* Mo2SiSe2S4 in P-3m1: G0W0 from r2SCAN (with r2SCAN's spin-orbit coupling added) minimum vertical band gap from one-shot GW with spin-orbit coupling 1.77 eV, calculated difference between the direct and fundamental band gaps (G0W0+SOC) 0.31 eV
* ZnGa2GeN4 in I-42m: HSE06 ΔEf -0.40 eV atom⁻¹
* (20-1) Sc4SbI5 surface in C2/m: PBEsol work function φ 3.40 eV
* CaSbS2F in Pca21: DD-r2SCANH with spin-orbit coupling offset of the lowest direct gap above the band gap computed with DD-r²SCANH 0.03 eV
* Pt4Ge3Sb2Te3 in P-1: HSE06 (remark: without spin-orbit coupling) calculated bandgap energy 0.00 eV
* AlTaO4 in Cmmm: r2SCAN incompressibility 238 GPa
* Sr2Ir3Sb in R-3m, (0001) surface: r2SCAN surface formation energy 0.74 J m⁻²
* BiCdO3 in R3, wavelength: 430, thickness: 400, diameter: 20, bias: 0.8, gap: G0W0, bands: semilocal: G0W0 from r2SCAN, with r2SCAN's spin-orbit correction calculated absorber energy bandgap (Eg) in the photodiode 1.82 eV
* LaYSb2Se6 in Pmn21: r2SCAN ΔEf -1.22 eV atom⁻¹
* SrPb4Te5 in I4/m, (001) surface: r2SCAN+rVV10 E_vac − E_VBM 4.84 eV
* BeSiS3 in C2221: r2SCAN+rVV10 modulus of rigidity (G) 43 GPa, E 105 GPa
* IrSn in P-62m: r2SCAN ΔEf -0.24 eV atom⁻¹
* BeV2O4 in P21/c: r2SCAN+U net spin moment 0.57 Bohr magnetons per atom
* Cd2GeTe4 in I-4, temperature: 300: r2SCAN+rVV10 phonon thermal conductivity along the c axis at 300 K from r2SCAN Boltzmann transport calculations 1.72 W/m·K
* NdCdPO in P4/nmm: r2SCAN ΔEf -1.89 eV atom⁻¹
* AsCl5 in Pmmn: rev-vdW-DF2 net spin moment 0.00 Bohr magnetons per atom
* Chevrel-phase Mo3Se4: r2SCAN+rVV10 cell volume per atom 21.4 Å^3/atom [expt.: volume = 21.06 Å³/atom (diffraction)]
* K2Ti4O9 in C2/m: r2SCAN+U incompressibility 77 GPa
* Ti7Ta4N12 in C2/m: r2SCAN ΔEf -1.67 eV atom⁻¹
* MgZnAl2Sb2Te2 in P21: G0W0 from r2SCAN offset of the lowest direct bandgap above the fundamental bandgap in one-shot GW before excitonic corrections 0.00 eV
* HfB2O5 in Pmn21: r2SCAN net spin moment 0.00 Bohr magnetons per atom
* Ca3Ag4I10 in P-1: Meep, on r2SCAN with the gap of HSE06 extinction ratio of the wire-grid polariser at a wavelength of 193 nm 41.4 dB, transmittance of the wire-grid polariser at a wavelength of 193 nm 29 %
* (103) ZnAl2Te4 surface in I-42m: r2SCAN surface formation energy 0.36 J m⁻²
* (01-1) Ba3Al6Si2O16 surface in P1: r2SCAN surface formation energy 1.23 J m⁻²